{"formula": "triclinic CoF6Fe", "sg": "P-1, no. 2", "xc": "r²SCAN linear response, Monte Carlo", "Curie point from linear-response theory [K]": 464}
{"formula": "cubic Mn2PtRh", "sg": "Fm-3m, no. 225", "case": "transition: Curie", "xc": "r²SCAN linear response, Monte Carlo", "Curie point from linear-response theory [K]": 430}
{"formula": "Fe7Pt", "sg": "Im-3m", "case": "transition: Curie", "xc": "PBE linear response, Monte Carlo", "Curie point from linear-response theory [K]": 1172}
{"formula": "B2 CoFe", "sg": "Pm-3m, no. 221", "case": "transition: Curie", "xc": "PBE linear response, Monte Carlo", "Curie point from linear-response theory [K]": 1879, "measured": "Curie temperature = 986 °C (wairauite)"}
{"formula": "orthorhombic AlCo4Mn", "sg": "Cmmm, no. 65", "case": "transition: Curie", "xc": "PBE linear response, Monte Carlo", "Curie point from linear-response theory [K]": 1176}
{"formula": "trigonal CoNiSe2", "sg": "P-3m1, no. 164", "case": "transition: Curie", "xc": "r²SCAN linear response, Monte Carlo", "Curie point from linear-response theory [K]": 231}
{"formula": "Fe3Co4As", "sg": "Im-3m", "case": "transition: Curie", "xc": "PBE linear response, Monte Carlo", "Curie point from linear-response theory [K]": 1395}
{"formula": "triclinic Fe3GeO12Sm4", "sg": "P-1, no. 2", "case": "transition: Curie", "xc": "r²SCAN+U linear response, Monte Carlo", "Curie point from linear-response theory [K]": 341}
{"formula": "cubic BaLaMn2O6", "sg": "Fm-3m, no. 225", "case": "transition: Curie", "xc": "PBE+U linear response, Monte Carlo", "Curie point from linear-response theory [K]": 535, "measured": "BaLaMn2O6 (A-site-ordered double perovskite, P4/mmm): Curie temperature = 335 K (approximate)"}
{"formula": "tetragonal GaMn2Zn", "sg": "P4/mmm, no. 123", "case": "transition: Curie", "xc": "PBE linear response, Monte Carlo", "Curie point from linear-response theory [K]": 384}
{"formula": "hexagonal Fe3Mn3PSi2", "sg": "P-62m, no. 189", "case": "transition: Curie", "xc": "PBE linear response, Monte Carlo", "Curie point from linear-response theory [K]": 1011}
{"formula": "trigonal BiO6RuTc", "sg": "P-31c, no. 163", "case": "transition: Curie", "xc": "r²SCAN linear response, Monte Carlo", "Curie point from linear-response theory [K]": 299}
{"formula": "tetragonal FeNi2Pt", "sg": "P4/mmm, no. 123", "case": "transition: Curie", "xc": "PBE linear response, Monte Carlo", "Curie point from linear-response theory [K]": 521}
{"formula": "gupeiite (triiron silicide)", "case": "transition: Curie", "xc": "PBE linear response, Monte Carlo", "Curie point from linear-response theory [K]": 670, "measured": "Curie temperature = 800 K (BiF3 type, approximate)"}
{"formula": "monoclinic manganese trifluoride", "sg": "C2/c, no. 15", "case": "transition: Curie", "xc": "PBE+U linear response, Monte Carlo", "Curie point from linear-response theory [K]": 157}
{"formula": "monoclinic NiO4Os", "sg": "P2/c, no. 13", "case": "transition: Curie", "xc": "r²SCAN linear response, Monte Carlo", "Curie point from linear-response theory [K]": 541}
{"formula": "rhombohedral GeMn2O6Ru", "sg": "R3, no. 146", "case": "transition: Curie", "xc": "PBE+U linear response, Monte Carlo", "Curie point from linear-response theory [K]": 258}
{"formula": "trigonal BiMn2Sb", "sg": "P-3m1, no. 164", "case": "transition: Curie", "xc": "r²SCAN linear response, Monte Carlo", "Curie point from linear-response theory [K]": 678}
{"formula": "half-Heusler MnNiSb", "case": "transition: Curie", "xc": "PBE linear response, Monte Carlo", "Curie point from linear-response theory [K]": 1021, "measured": "Curie temperature = 728 K (half-Heusler)"}
{"formula": "rhombohedral CrFeO3", "sg": "R-3, no. 148", "case": "transition: Curie", "xc": "r²SCAN linear response, Monte Carlo", "Curie point from linear-response theory [K]": 509}
{"formula": "CsMnBr4", "sg": "R-3", "case": "transition: Curie", "xc": "r²SCAN linear response, Monte Carlo", "Curie point from linear-response theory [K]": 256}
{"formula": "Li3Ni2Ga3O8", "sg": "R-3m", "case": "transition: Curie", "xc": "r²SCAN linear response, Monte Carlo", "Curie point from linear-response theory [K]": 440}
{"formula": "cubic FeMn2Si", "sg": "F-43m, no. 216", "case": "transition: Curie", "xc": "r²SCAN linear response, Monte Carlo", "Curie point from linear-response theory [K]": 693}
{"formula": "SrFe2O4", "sg": "F-43m", "case": "transition: Curie", "xc": "r²SCAN linear response, Monte Carlo", "Curie point from linear-response theory [K]": 1306}
{"formula": "tetragonal barium monoferrite", "sg": "I-4, no. 82", "case": "transition: Curie", "xc": "r²SCAN linear response, Monte Carlo", "Curie point from linear-response theory [K]": 996}
{"formula": "tetragonal Br2CoI2K2", "sg": "P-4, no. 81", "case": "transition: Curie", "xc": "r²SCAN linear response, Monte Carlo", "Curie point from linear-response theory [K]": 1.0}
{"formula": "tetragonal Mn2P2Ru", "sg": "P42/nmc, no. 137", "case": "transition: Curie", "xc": "PBE linear response, Monte Carlo", "Curie point from linear-response theory [K]": 915}
{"formula": "cubic Ba2O6ReTc", "sg": "Fm-3m, no. 225", "case": "transition: Curie", "xc": "r²SCAN linear response, Monte Carlo", "Curie point from linear-response theory [K]": 1021}
{"formula": "rhombohedral Ba2CrO6Ru", "sg": "R-3m, no. 166", "case": "transition: Curie", "xc": "r²SCAN linear response, Monte Carlo", "Curie point from linear-response theory [K]": 531}
{"formula": "tetragonal As2CaCo2", "sg": "I4/mmm, no. 139", "case": "transition: Curie", "xc": "PBE linear response, Monte Carlo", "Curie point from linear-response theory [K]": 185}
{"formula": "AgMn2O4", "sg": "P2/m", "case": "transition: Curie", "xc": "PBE+U linear response, Monte Carlo", "Curie point from linear-response theory [K]": 119}
{"formula": "hexagonal Ba2FeO6Re", "sg": "P63mc, no. 186", "case": "transition: Curie", "xc": "PBE linear response, Monte Carlo", "Curie point from linear-response theory [K]": 591, "measured": "Ba2FeO6Re (Fm-3m): Curie temperature = 305 K (by neutron diffraction, on a polycrystal)"}